Calculated properties

Pt$_{6}$InSi (P4/mmm) by hybrid DFT (HSE06) -> elastic constant C33 320.1 GPa, elastic constant C44 83.36 GPa, Poisson's ratio (Hill average) 0.379, longitudinal speed of sound in a polycrystal 4.232 km/s, transverse speed of sound in a polycrystal 1.871 km/s, elastic Debye temperature 253.6 K
Ti$_{3}$Pt$_{2}$Ga (P4/mmm) by optB88-vdW -> density of states within about 0.2 eV of the Fermi level 1.036 states/eV per atom, shear modulus (Hill average) 76.68 GPa, Young's modulus (Hill average) 199.2 GPa, elastic constant C11 261.1 GPa, elastic constant C12 109.3 GPa, elastic constant C13 121.0 GPa
CdZnSeTe (P3m1) by PET-OMat-S (machine-learned potential) -> energy of formation -0.53 eV/atom
Fr$_{2}$Li$_{2}$Hg$_{2}$TeSe$_{3}$ (C2) by r2SCAN+D3(BJ) (remark: doubtful) -> mean electronic relative permittivity 6.050, long-wavelength refractive index (mean over directions) 2.460
GaAl$_{5}$Sb$_{6}$ (Pmm2) by DFT (PBEsol) -> transverse speed of sound in a polycrystal 2.569 km/s, elastic Debye temperature 276.3 K
layered perovskite Sr$_{2}$VO$_{4}$, +2% isotropic strain within the (001) plane by DFT (r2SCAN) -> density of states within about 0.2 eV of the Fermi level 0.397 states/eV per atom, spin polarisation near the Fermi level 99.49 %, largest spin moment on one atom 0.873 μB, energy relative to the unstrained cell 8.563 meV/atom, mean in-plane stress, positive in tension 4.208 GPa
TaNO (I41md) by PET-OMat-S (machine-learned potential) -> volume 13.3 Å³/atom; vs measured: TaNO (P21/c): volume = 10.66 Å³/atom (diffraction)
Ge$_{2}$C$_{3}$ (C2/m) by GFN1-xTB (tight binding) -> highest zone-centre vibration of the computed cell 852.3 cm⁻¹
monoclinic Cu2SiS3 (Cc) by HSEsol+SOC -> volume 17.2 Å³/atom
LiNbRhIn (F-43m) by DFT (r2SCAN) -> volume 15.7 Å³/atom
LaNi$_{2}$In$_{2}$B (P4/mmm) by DFT (PBEsol) -> volume 17.1 Å³/atom
ScPd$_{2}$Zn$_{3}$ (P4mm) by MACE-MPA-0 (machine-learned potential) -> bulk modulus 85 GPa
BeZn$_{3}$S$_{2}$Se$_{2}$ (Cmm2), +0.5% isotropic strain within the (001) plane by DFT (r2SCAN) -> volume 19.8 Å³/atom
TiPdCoGa (F$\bar{4}$3m) by DFT (r2SCAN) -> energy of formation -0.57 eV/atom
K$_{2}$Li$_{2}$SnSe$_{4}$ (C2/m) by DFT (PBEsol) -> bulk modulus 30 GPa
In$_{5}$GaN$_{4}$As$_{2}$ (P1) by DFT (r2SCAN) -> volume 18.2 Å³/atom
GeSi3 (Pmmn) by PET-OMAD-S (machine-learned potential) -> lowest optical phonon at the zone centre (negative if imaginary) 90.05 cm⁻¹
FeS (P4/nmm), +2% uniaxial strain along [100] by r2SCAN+D3(BJ) -> lowest optical phonon at the zone centre (negative if imaginary) 259.7 cm⁻¹
CuAl2-type In$_{2}$Cu by hybrid DFT (HSE06) -> volume 19.9 Å³/atom
Hf2Ni (I4/mcm) by HSE12s -> calculated band gap 0.00 eV; vs measured: band gap = 0 eV (C16, a metal, no gap)
PtAgCu$_{3}$ (Cm) by hybrid DFT (HSE06) -> calculated band gap 0.00 eV
Cs3Cl2Br (P-3m1) by DFT (r2SCAN) -> lowest optical phonon at the zone centre (negative if imaginary) 40.88 cm⁻¹
KAlO$_{2}$ (Pna2$_{1}$) by hybrid DFT (HSE06) (remark: without LO-TO splitting) -> top optical phonon 916 cm-1
Hf$_{2}$TaInC (P4/mmm) by hybrid DFT (HSE06) -> volume 17.6 Å³/atom